We ran DFT-PBEsol on a sheet of SnPtS4 and found that its electron affinity χ is 4.89 eV. When monoclinic YSc4InN6 in C2/m (ε_biax = +0.8% in the (001) plane) is calculated with SevenNet-0 (machine-learned potential), the atomic volume is 12.4 Å³ per atom. When Hf2NbVO8 in Cmm2 is calculated with DFT-PBEsol, the density is 7.499 g/cm3, the mean nearest-neighbour (NN) spacing is 1.997 Å, the length of lattice vector a is 6.676 Å, the unit cell dimension b is 6.717 Å, the cell length c is 6.210 Å and the mean distance between the niobium site and the 6 closest atoms is 1.995 Å. We ran GW (G0W0@PBEsol) on Al2PAs in Pm and found that its theoretical Eg is 1.90 eV. We ran DFT-PBEsol on CaZrNi4Ge4 in C2/m and found that its shortest Ge–neighbor distance in the first coordination shell is 2.284 Å and its d_max from Ge to its first coordination shell is 2.462 Å. When rhombohedral Pb3CdS4 in R-3m (ε_biax = +1% in the (0001) plane) is calculated with DFT (LDA), the atomic volume is 23.4 Å³ per atom. When a freestanding sheet of HfSe2 (hafnium diselenide) is calculated with hybrid DFT (HSE06), the theoretical minimum vertical band gap is 2.300 eV. We ran PBE+U on cubic Rb2AgMnF6 in Fm-3m and found that its maximum local spin moment is 4.230 Bohr magnetons. When CaSi6N8 in Imm2 is calculated with DFT-PBEsol, the formation energy per atom is -1.23 eV atom⁻¹. We ran DFT (LDA) on trigonal SnGe6Pb in P3m1 (+2.25% (0001) biaxial strain, out-of-plane dimension fixed) and found that its mean nearest-neighbour (NN) spacing is 2.538 Å, its shortest Sn–neighbor distance in the first coordination shell is 2.613 Å and its d_max from Sn to its first coordination shell is 2.668 Å. We ran WC on rhombohedral InAl3O6 in R3 (lattice parameters set to InGa3O6 values) and found that its theoretical minimum vertical band gap is 3.022 eV. When trigonal WSeS (tungsten sulfoselenide) in P-3m1 (under uniaxial strain of +1.2% in the [1-100] direction) is calculated with PBE+D3(BJ), the atomic volume is 18.7 Å³ per atom. We ran PET-MAD-S 1.6 (machine-learned potential) on orthorhombic KHg2 in Imma (under uniaxial strain of -1.2% in the [100] direction) and found that its strain energy per atom is 0.257 meV per atom and its uniaxial normal stress (compression negative) is -0.212 GPa. When Ru4Ge3Si in R3 is calculated with hybrid DFT (HSE06) (remark: doubtful: the step to a band edge, which was taken from another method's bands, may not hold here), the theoretical Eg is 0.52 eV. We ran Stillinger-Weber (force field) on HgZnS2 in P3m1 and found that its bulk modulus K is 87 GPa. In the lab, unstrained HfO2 (monoclinic, P21/c) shows a band gap of 5.7 eV. We ran DFT-PBEsol on o-hafnium oxide in Pca21 (+1.6% axial strain along [010] at fixed cross-section) and found that its theoretical Eg is 4.29 eV. When orthorhombic Hg4ZnTe5 in Imm2 is calculated with DFT (LDA), the formation energy per atom is -0.18 eV atom⁻¹. We ran PET-MAD-S 1.6 (machine-learned potential) on rhombohedral Cu2SnWO6 in R-3 and found that its bulk modulus K is 200 GPa. When InBPSb in R3m (at 3 GPa) is calculated with DFT-PBE, the theoretical minimum vertical band gap is 0.767 eV. When trigonal Ge3P4 in P31c is calculated with PET-MAD-S 1.6 (machine-learned potential) (remark: without LO-TO splitting), the top zone-centre optical mode is 405 1/cm. Experiment gives Mo2Se3Te (alloy, P63/mmc) an optical gap of 1.42 eV (1 layer, photoluminescence peak). When orthorhombic Mo2Se3Te in Pmn21 is calculated with TPSS, the theoretical minimum vertical band gap is 0.840 eV. Measurements on DyNiSb (F-43m) find a volume of 20.92 Å³/atom (diffraction). When half-Heusler DyNiSb is calculated with PET-OMat-S (machine-learned potential), the atomic volume is 21.3 Å³ per atom. When Mg10TlCd in C2 is calculated with PET-MAD-S 1.6 (machine-learned potential), the min. optical phonon freq. at Γ (imag. as negative) is 50.69 1/cm. When a freestanding sheet of Pb4S3Se is calculated with rev-vdW-DF2 (remark: doubtful), the electron affinity χ is 3.47 eV. When orthorhombic Ni2SnSi in Pmm2 (lattice parameters set to Ni2GeSi values) is calculated with RPBE, the theoretical Eg is 0.00 eV. We ran DFT (LDA) on orthorhombic Sc2AlN3 in Immm and found that its bulk modulus K is 233 GPa. When HfSn5N8 in F-43m is calculated with DFT-PBEsol, the atomic volume is 13.2 Å³ per atom. We ran DFT-PBE on Sn2W2S7Se in Pm and found that its DOS within ~0.4 eV of EF is 0.343 states/eV per atom. When orthorhombic PtNiGe in Pmn21 is calculated with optB88-vdW, the atomic volume is 14.7 Å³ per atom. We ran DFT-PBEsol on tetragonal BaCaZr2O6 in P4/mmm and found that its bulk modulus K is 163 GPa. When orthorhombic CoCu3 in Cmmm (ε_biax = +3% in the (001) plane) is calculated with AM05, the maximum local spin moment is 1.534 Bohr magnetons. When Nb (niobium) is calculated with DFT-PBEsol, the DOS within ~0.2 eV of EF is 1.551 states/eV per atom and the Fermi-surface average of vF is 5.510 10⁵ m/s.